Formula, Symmetry, System, Functional, Remark, Result, expt.
Ti4MoN3, P63/mmc, -, PW91, -, density of states within about 0.4 eV of the Fermi level 0.603 states/eV per atom, -
Bi2OTe2, -, two-dimensional (2D) nanosheet, HSE06@PBE, -, electron affinity 4.41 eV, -
AlNi2Ru, Fm-3m, -, WC, -, density of states within about 0.2 eV of the Fermi level 1.452 states/eV per atom; mean Fermi velocity 1.419 10⁵ m/s; spin polarisation near the Fermi level -43.15 %; largest spin moment on one atom 0.453 μB, -
Sc2GaAlO6, P-6m2, "-3.6% biaxial strain in the (0001) plane, other dimensions held", PW91, -, "hole mass (harmonic mean over directions) 1.265 m_e; energy relative to the unstrained cell 44.57 meV/atom; mean in-plane stress, positive in tension -19.24 GPa", -
SnSi3, P3m1, -, GGA-PBE, -, density 3.518 g/cm³; mean distance to the nearest neighbour 2.438 Å; lattice constant a 4.054 Å; lattice constant c 6.732 Å; mean distance from the Sn site to its 4 nearest neighbours 2.566 Å, -
Pd2SiGe, Pmc2_1, -, SevenNet-0 (machine-learned potential), -, lowest optical phonon at the zone centre (negative if imaginary) 52.67 cm⁻¹, -
Ni3TiGeSi3, Pm, (001)-plane biaxial strain: +4.5%, GGA-PBE, -, calculated band gap 0.00 eV, -
MnLiRbO3, Cmcm, -, PBE+U, -, largest spin moment on one atom 2.960 μB, -
FeZnSe2, P-4m2, -1% strain applied along the [001] axis, rev-vdW-DF2, -, "largest spin moment on one atom 2.836 μB; energy relative to the unstrained cell 0.164 meV/atom; uniaxial stress, positive in tension -0.218 GPa", -
SnCSi2O8, P3, -, HSE06@PBE, -, calculated smallest direct gap 4.531 eV, -
BiSbSe3, Cc, -, revPBE, doubtful: it includes the strain energy of another functional's geometry, formation energy -0.20 eV per atom, -
wurtzite CdTe, P63mc, -, SevenNet-l3i5 (machine-learned potential), -, shear modulus (Hill average) 11.26 GPa; Young's modulus (Hill average) 30.64 GPa; elastic constant C11 51.80 GPa; elastic constant C12 31.22 GPa; elastic constant C13 26.04 GPa; elastic constant C33 60.28 GPa, "CdTe (F-43m): shear modulus = 14.2 GPa, Young's modulus = 36.5 GPa (polycrystal, 298 K, hot-pressed)"
CoPt, Pm-3m, -, LAK, -, density of states within about 0.2 eV of the Fermi level 0.742 states/eV per atom; mean Fermi velocity 4.405 10⁵ m/s; spin polarisation near the Fermi level -69.31 %; largest spin moment on one atom 2.312 μB; energy relative to the P4/mmm structure 82.90 meV/atom, "CoPt (CuAuI type, P4/mmm): ordered moment = 1.6 μB (for Co, ordered)"
CoPtSi, F-43m, -, GGA-PBEsol, -, density of states within about 0.2 eV of the Fermi level 0.495 states/eV per atom; mean Fermi velocity 5.806 10⁵ m/s, -
GaGeSbS4, I-4m2, -, MACE-MPA-0 (machine-learned potential), -, lowest optical phonon at the zone centre (negative if imaginary) -132.6 cm⁻¹, -
ZnY2O4, R3m, -, TPSS, -, calculated band gap 2.40 eV, -
PbTe, Pm-3m, -, PW91, -, density of states within about 0.2 eV of the Fermi level 0.602 states/eV per atom; mean Fermi velocity 5.971 10⁵ m/s, -
InAlAsSb, R3m, +4.5% shear strain between [0001] and [11-20], PET-OMAD-S (machine-learned potential), -, energy relative to the unstrained cell 3.848 meV/atom; shear stress 0.958 GPa, -
Na3BN2, P21/c, -0.8% biaxial strain in the (100) plane, rev-vdW-DF2, -, mean electron effective mass 0.45 electron masses, -
HfZrTi2Si4, Pmmm, -, PET-OMAD-S (machine-learned potential), without LO-TO splitting, highest zone-center phonon frequency 362 cm⁻¹, -
Ti3NbO8, C222, [100]–[010] shear strain: +1.5%, CHGNet 0.3.0 (machine-learned potential), -, energy relative to the unstrained cell 0.120 meV/atom; shear stress 0.221 GPa, -
tin selenide (SnSe), -, two-dimensional (2D) nanosheet, PET-MAD-S 1.6 (machine-learned potential), without LO-TO splitting, highest zone-center phonon frequency 231 cm⁻¹, -
TiPbO2Te, P4mm, -, HSE, -, calculated smallest direct gap 1.010 eV, -
Al3BAs4, R3m, -, DFT-LDA, -, lattice constant a 3.835 Å; lattice constant c 38.13 Å; density 4.014 g/cm³; mean distance to the nearest neighbour 2.298 Å, -
Cr2TaZr3, Fd-3m, -, GGA-PBE, -, largest spin moment on one atom 0.000 μB, -
Sr3CoSi2O8, C2/c, -, PBE+U, -, net magnetic moment 0.21 μB per atom, -
CuAu-ordered GaInSb2, -, -, PET-OMAD-S (machine-learned potential), -, volume 31.5 Å³ per atom, -
antimony pentoxide (Sb2O5), P2_1/c, "biaxially strained by +1.6% in the (100) plane, cell otherwise fixed", r²SCAN, -, mean electron effective mass 0.24 electron masses, -
LaB2C2, P4/mbm, (001)-plane biaxial strain: +2%, PET-OMat-S (machine-learned potential), -, volume 11.9 Å³ per atom, unstrained LaB2C2 (P4/mbm): volume = 11.55 Å³/atom (diffraction)
Ti4CN3, R-3m, (0001)-plane biaxial strain: +3%, CHGNet 0.3.0 (machine-learned potential), -, "energy relative to the unstrained cell 16.90 meV/atom; mean in-plane stress, positive in tension 9.260 GPa", -
GeMoSi, P-62m, under an applied pressure of 3 GPa, PET-MAD-S 1.6 (machine-learned potential), -, volume 14.7 Å³ per atom, -
AlBiSc2O6, R3, -, GGA-PBE, -, calculated band gap 2.83 eV, -